Calculated properties

Q: What does SevenNet-0 (machine-learned potential) give for delafossite ScCuO2 [R-3m] (uniaxial strain ∥ [1-100]: -1.6%)?
A: The energy relative to the unstrained structure is 1.468 meV atom⁻¹ and the σ_uniaxial (tensile > 0) is -2.234 GPa.

Q: What does HSE06 hybrid DFT give for Al3PAs2 [P3m1] (+1.6% biaxial strain in the (0001) plane)?
A: The computed VBM–CBM gap is 2.08 eV.

Q: What does r2SCAN meta-GGA give for TaRu4Al3 [P4/mmm]?
A: The electrical resistivity at 300 K is 11.0 μΩ·cm.

Task: estimate the HSE06 hybrid DFT result for AlZn3 [R-3m] (remark: doubtful: it relaxed to a cell whose proportions differ from the given one's by over 8%).
Answer: computed VBM–CBM gap 0.00 eV

Q: What does r2SCAN-L give for Zn2PbO4 (zinc lead oxide) [Cmmm]?
A: The E_form is -1.31 eV/atom.

Task: estimate the DFT (PBEsol) result for Ag2SiS3 [Cc] (at p = 2 GPa).
Answer: cell volume per atom 19.8 Å^3/atom

Task: estimate the r2SCAN+D3(BJ) result for Nb3WO8 (niobium tungsten oxide) [R3m].
Answer: E_form -2.32 eV/atom

Q: What does MS-PBEl give for lithium gallium diselenide (LiGaSe2) [P3m1]?
A: The cell volume per atom is 24.1 Å^3/atom.
Experiment gives LiGaSe2 (Pna21) a volume of 22.98 Å³/atom (diffraction).

Q: What does HSE06 hybrid DFT give for the Hf-Zn-Bi compound HfZnBi [I4/mmm] (remark: without LO-TO splitting)?
A: The ω_max(Γ) is 176 cm^-1.

Q: What does r2SCAN meta-GGA give for Pb6STe5 [P-3m1]?
A: The E_form is -0.53 eV/atom.

Task: estimate the PBEsol+DMFT result for Ti2PtPdGa2 [P-6m2].
Answer: computed VBM–CBM gap 0.00 eV

Q: What does r2SCAN meta-GGA give for Ca2HgI4 [R-3m] (remark: doubtful: it includes the strain energy of another functional's geometry)?
A: The E_form is -1.69 eV/atom.